Calculated properties

BaAsO3 in Fm-3m by r²SCAN => calculated band gap 0.73 eV
TiCl₃ (titanium trichloride) in R3̄, at 3 GPa by TASK => net magnetic moment 0.25 μB/atom
Li₂O (lithium oxide) in P4₂/mnm, +2% biaxial strain in the (001) plane by PBEsol => energy relative to the unstrained cell 2.409 meV/atom, mean in-plane stress, positive in tension 2.526 GPa
InAl2GaAs2Sb2 in Pm by HSE06 => volume 27.3 Å³/atom
LaRu2Sb2 in I4/mmm by PBEsol+SOC (remark: doubtful: it includes the strain energy of another functional's geometry) => formation energy -0.49 eV/atom
Ti4IrCu in P4/mmm by optB88-vdW => volume 15.4 Å³/atom
LaAs2P in Pm by PET-OMat-S (machine-learned potential) => volume 23.9 Å³/atom
Th4SiGe3Se4 in C2/m by PBEsol => density of states within about 0.4 eV of the Fermi level 0.239 states/eV per atom, shear modulus (Hill average) 55.88 GPa, Young's modulus (Hill average) 141.3 GPa, highest zone-centre vibration of the computed cell 284.8 cm⁻¹, Poisson's ratio (Hill average) 0.264, longitudinal speed of sound in a polycrystal 4.429 km/s
Pt4AlGa3Ge4 in P-43m, -1% uniaxial strain along [001] by HSE06 => calculated band gap 0.00 eV
Cu₃PS₄ (copper thiophosphate) in P4̄3m by PBEsol => volume 16.8 Å³/atom; vs expt.: Cu3PS4 (Pmn21): volume = 17.52 Å³/atom (diffraction)
intermetallic Ca₂Au₃ in P3̄m1, on the lattice of Ca2Cu3 by r²SCAN => resistivity times mean free path, ρλ (along c) 25.08 10⁻¹⁶ Ω m²
NiSn2 in Fm-3m by HSE06 (remark: doubtful) => density of states within about 0.4 eV of the Fermi level 0.274 states/eV per atom
silver gold zinc chloride (AgAuZnCl₄) in I4̄ by r²SCAN => formation energy -0.74 eV/atom
Cu3AlGa2S6 in C2/m by LDA (remark: doubtful) => mean electron effective mass 0.31 m_e
gallium aluminum nitride (GaAl₂N₃) in P3m1, at 3 GPa by PET-OMAD-S (machine-learned potential) => volume 10.6 Å³/atom
barium phosphide (Ba₂P) in I4₁/amd, on the lattice of Sr2P by r²SCAN => density of states within about 0.2 eV of the Fermi level 0.590 states/eV per atom, Drude plasma energy (mean over directions) 2.358 eV, Drude plasma energy (in the basal plane) 2.636 eV, Drude plasma energy (along c) 1.669 eV, resistivity times mean free path, ρλ (mean over directions) 35.12 10⁻¹⁶ Ω m², resistivity times mean free path, ρλ (in the basal plane) 28.11 10⁻¹⁶ Ω m²
Zn₃Cd₂S₂Te₃ in Cm by PET-MAD-S 1.6 (machine-learned potential) => transverse speed of sound in a polycrystal 2.000 km/s, elastic Debye temperature 222.0 K
B5N2P2As in I-4m2, -1% uniaxial strain along [001] by r2SCAN50 => calculated smallest direct gap 3.446 eV
ordered WSe₀.₂₅Te₁.₇₅ in Cm, -0.8% uniaxial strain along [001] by r2SCAN+rVV10 => longest distance from Te to its first shell of neighbours 2.730 Å, mean transverse strain 0.159 %
ordered RuAl₀.₂₅Ga₀.₇₅ in Im3̄m by r²SCAN => volume 13.4 Å³/atom
calcium indium gallium oxide (Ca₆InGaO₂) in Fm3̄m, at 1 GPa by r²SCAN => lowest optical phonon at the zone centre (negative if imaginary) 46.11 cm⁻¹
SO₂ (sulfur dioxide) in P2₁2₁2₁, at 4 GPa by vdW-DF-C09 => lowest optical phonon at the zone centre (negative if imaginary) 91.08 cm⁻¹
zirconium vanadium copper nitride (ZrV₂CuN) in P4/mmm by PBEsol (remark: without LO-TO splitting) => highest zone-center phonon frequency 750 cm-1
HgTlAs₃O₆ in R3 by LDA => volume 18.7 Å³/atom